First-principles data

compound	symmetry	system	functional	remark	result	lab value
Ga4TeSe2S	P3m1	neutral Ga self-interstitial (Ga_i), 48-atom cell	optB88-vdW	-	calculated largest spacing between adjacent energy levels near the Fermi level 0.338 eV; calculated HOMO-LUMO energy gap ΔEHL 0.000 eV	-
ScSi2NbO8	I-4m2	-	MACE-MPA-0+D3(BJ) (machine-learned potential)	-	ΔHf -3.0 eV/atom	-
γ-InSe	R3m	free-standing 2D crystal, 2 layers	PBE+D3	-	E_vac − E_VBM 5.6 eV	-
Ga2AlAs3	P3m1	neutral antisite As on the Al sublattice (As_Al), 24-atom cell, from the pure elements	revPBE+D3(BJ)	doubtful: it includes the strain energy of another functional's geometry	defect formation energy 2.1 eV	-
gamma′-TiCo3	-	-	r²SCAN	doubtful	total magnetic moment per atom 0.7 μ_B/atom	-
hexagonal La2O3	P-3m1	N substitutional on O (N_O) (4-fold site), 1 in 18	GGA-PBE	-	unit-cell parameter a 3.949 Å; c lattice constant 6.181 Å; average distance from the impurity site to the 4 nearest atoms 2.431 Å; ΔV/V (per-atom volumes) 0.298 %	-
SrCaTi2O6	I-42m	(100) surface, 10.8 Å film	GGA-PBEsol	-	electron affinity χ 3.7 eV	-
GeSi4C(010) surface	Imm2	7.2 Å film	GGA-PBEsol	-	mean nearest-neighbor separation 2.124 Å; height difference between the highest and lowest nuclei in the film 6.263 Å; minimum nearest-neighbour distance 1.856 Å	-
MgZnSe2	R-3m	neutral vacancy on the Mg sublattice (V_Mg), 28-atom cell, from the pure elements	r²SCAN	-	defect formation energy 4.0 eV	-
HfNbCrN3(11-20) surface	P3m1	7.9 Å film	GGA-PBE	doubtful	γ_surf 2.2 J m-2	-
LaLuO3	P3m1	(11-20) surface, 3.8 Å film	HSE06@PBE	-	calculated E_gap 4.4 eV	LaLuO3 (Pnma): optical gap = 5.6 eV (at an unstated temperature, on a single crystal)
HfZrV2H8	R-3m	-	PET-OMat-S (machine-learned potential)	-	G_Hill 28.83 GPa; E_VRH 81.00 GPa; second-order elastic constant C11 187.6 GPa; second-order elastic constant C12 117.2 GPa; second-order elastic constant C13 120.0 GPa; second-order elastic constant C33 188.9 GPa	-
InGa5P3Sb3	Cm	-	GGA-PBE	-	density 4.888 g/cm^3; mean nearest-neighbor separation 2.499 Å; unit-cell parameter a 13.89 Å; cell length b 4.198 Å; c lattice constant 11.86 Å; angle between the a and c axes of the conventional cell 115.1 deg	-
GeSi3C3Sn	P3m1	neutral Sn interstitial, 32-atom cell, from the pure elements	vdW-DF	doubtful: it includes the strain energy of another functional's geometry	defect formation energy 5.5 eV	-
Ba4Si3GeO12	P1	-	GGA-PBEsol	-	ΔHf -2.9 eV/atom	-
TaMoS4	P-6m2	As substitutional on S (As_S) (next to 3 Mo), 1 in 36	r²SCAN	doubtful	N(E) within ~0.4 eV of EF 0.381 states/eV per atom	-
AlSb(110) surface	-	13.1 Å film	r²SCAN	-	electron affinity χ 4.2 eV	electron affinity = 3.6 eV (single crystal, (110) face, 300 K)
chalcopyrite AgAlS2	-	Co substitutional on Ag (Co_Ag), 1 in 8	GGA-PBE	doubtful: it includes the strain energy of another functional's geometry	substitution energy E_sub 1.2 eV	-
Pt3Zn3Al2	Pm	-	AM05	-	N(E) within ~0.4 eV of EF 0.288 states/eV per atom	-
ScInN2(110) surface	P4/mmm	11.5 Å film	GGA-PBE	-	mean nearest-neighbor separation 2.251 Å; height difference between the highest and lowest nuclei in the film 9.307 Å; minimum nearest-neighbour distance 2.166 Å	-
YSc2N3	P-3m1	-	PET-MAD-S 1.6 (machine-learned potential)	-	G_Hill 144.2 GPa; E_VRH 338.0 GPa; second-order elastic constant C11 357.2 GPa; second-order elastic constant C12 79.28 GPa; second-order elastic constant C13 72.61 GPa; second-order elastic constant C33 381.5 GPa	-
SnS2(110) surface	Pa-3	6.8 Å film	HSE	-	calculated Eg (direct) 1.176 eV	bulk SnS2 (P-3m1): smallest direct gap = 2.88 eV (optical measurement)
GeSb2Se4	R3m	free-standing 2D crystal, 1 layer	LDA	doubtful	electron affinity χ 5.9 eV	-
Al2B3N5	Cm	Si substitutional on B (Si_B) (site 2 of 3), 16.7% Si	GGA-PBEsol	-	unit-cell parameter a 9.168 Å; cell length b 2.808 Å; c lattice constant 6.966 Å; average distance from the impurity site to the 4 nearest atoms 1.765 Å; ΔV/V (per-atom volumes) 4.654 %	-